Computed values

Calculations on ordered Ga0.875Al0.125P (space group P-4m2, tetragonal) (+2.4% biaxial strain in the (001) plane, other dimensions held) with GGA-PBEsol yield an average nearest-neighbour interatomic distance of 2.394 angstrom, a minimum distance from Ga to its nearest neighbors of 2.394 angstrom and a longest Ga–neighbour distance in the first coordination sphere of 2.397 angstrom.
With LDA, we obtain for PbSiCSn (space group P3m1, trigonal) (at 4 GPa) a calculated band-gap energy of 0.0 eV.
With LDA, we obtain for Y2Al3BN6 (space group Cm) (remark: doubtful: it includes the strain energy of another functional's geometry) a formation energy per atom of -1.5 eV/atom.
Calculations on BN (space group F-43m) (+1.5% biaxial strain in the (111) plane) with CHGNet 0.3.0 (machine-learned potential) yield a mean atomic volume of 6 A^3/atom. When unstrained BN (F-43m) is measured, the volume is 5.91 Å³/atom (diffraction).
Calculations on W2MoCrC4 (space group Cm) with PET-OMat-S (machine-learned potential) yield a bulk modulus B_0 of 344 GPa.
Calculations on Al2PSb (space group R3m) (at 2 GPa) with RPBE yield a mean atomic volume of 25 A^3/atom.
With GGA-PBE, we obtain for AuCu3-type Pd3La an average DOS within approximately ±0.2 eV of the Fermi level of 0.247 states/eV per atom, a mean Fermi velocity ⟨v_F⟩ of 7.408 10⁵ m/s, a direction-averaged Drude plasma frequency of 4.458 eV and a product of resistivity and electron mean free path, averaged over directions of 19.10 10⁻¹⁶ Ω m².
With LDA, we obtain for NaInO (space group P4/mmm, tetragonal) a mean atomic volume of 16 A^3/atom.
Calculations on MnBiO3 (space group P4mm, tetragonal) with rev-vdW-DF2 yield a largest on-site spin moment of 3.299 μ_B. In the lab, MnBiO3 (monoclinic perovskite, C2) shows an ordered moment of 3.2 μB (for Mn, 20 K, neutron powder diffraction).
Calculations on ordered Sc0.125Ga0.125Al0.75N (space group C2/m, monoclinic) with mBJ yield a direction-averaged hole mass m_h (harmonic mean) of 0.593 m_0.
With LDA, we obtain for γ-AlTi (space group P4/mmm, tetragonal) (+2.4% biaxial strain in the (100) plane) a mean atomic volume of 16 A^3/atom.
With GGA-PBE, we obtain for CuPt-ordered InGaSb2 (space group R3m) an a of 4.546 angstrom, a length of lattice vector c of 22.31 angstrom, a D_calc of 5.341 g/cm^3, an average nearest-neighbour interatomic distance of 2.741 angstrom, a minimum distance from In to its nearest neighbors of 2.823 angstrom and a longest In–neighbour distance in the first coordination sphere of 2.867 angstrom.
With GGA-PBE, we obtain for NiSbP (space group P2_13, cubic) a mean atomic volume of 17 A^3/atom.
Calculations on CuSe (space group F-43m, cubic) with GGA-PBEsol yield a D_calc of 5.990 g/cm^3, an average nearest-neighbour interatomic distance of 2.341 angstrom, an a of 5.406 angstrom and a minimum Cu–neighbor distance d_min of 2.341 angstrom. As measured, CuSe (P63/mmc) has a density of 6 g/cm³.
With GGA-PBE, we obtain for B3 AlAs (+0.8% biaxial strain in the (110) plane) a direction-averaged hole mass m_h (harmonic mean) of 0.220 m_0, an energy difference ΔE with respect to the unstrained lattice of 1.296 meV atom⁻¹ and an average in-plane normal stress (+ tensile, − compressive) of 1.123 GPa.
Calculations on FeNbTe4 (space group P2/m) (at 3 GPa) with LDA yield a magnetic moment per atom of 0.1 μ_B/atom.
Calculations on ordered In0.5Ga0.5S (space group P-6m2, hexagonal) (at 1.5 GPa) with PBE+D3(BJ) (remark: doubtful) yield an ε_∞ (isotropic average) of 7.173.
With PET-OMat-S (machine-learned potential), we obtain for ordered Cd0.2Hg0.2Zn0.6Te (space group Cm, monoclinic) (+3% uniaxial strain along [001]) a mean atomic volume of 32 A^3/atom.
With GGA-PBE, we obtain for ordered Ge0.625Si0.375 (space group P3m1, trigonal) (remark: doubtful: it includes the strain energy of another functional's geometry) a formation energy per atom of 0.0 eV/atom.
With GGA-PBEsol, we obtain for Co3Zr3Ge2Si (space group P-6, hexagonal) a D_calc of 7.773 g/cm^3, an average nearest-neighbour interatomic distance of 2.517 angstrom, an a of 6.314 angstrom, a length of lattice vector c of 3.860 angstrom and a mean bond length between the Zr site and its 15 nearest neighbours of 2.956 angstrom.
Calculations on ZnSn2Pb3S6 (space group P4mm, tetragonal) (at 0.5 GPa) with PET-OMat-S (machine-learned potential) yield a mean atomic volume of 25 A^3/atom.
With EAM (force field), we obtain for Cu2TaTi (space group Fm-3m, cubic) a modulus of rigidity (Hill average) of 35.61 GPa, a modulus of elasticity (Hill average) of 98.49 GPa, an elastic modulus C11 of 148.1 GPa, an elastic modulus C12 of 136.4 GPa, an elastic modulus C44 of 92.63 GPa and a Voigt-Reuss-Hill Poisson ratio ν_VRH of 0.383.
With GGA-PBEsol, we obtain for AlH3 (space group Pnnm, orthorhombic) (+2% uniaxial strain along [100], other dimensions held) a static k value of 10.
Calculations on NbHfC2 (space group P4/mmm, tetragonal) (+4.5% biaxial strain in the (001) plane) with PET-OMat-S (machine-learned potential) yield a mean atomic volume of 13 A^3/atom.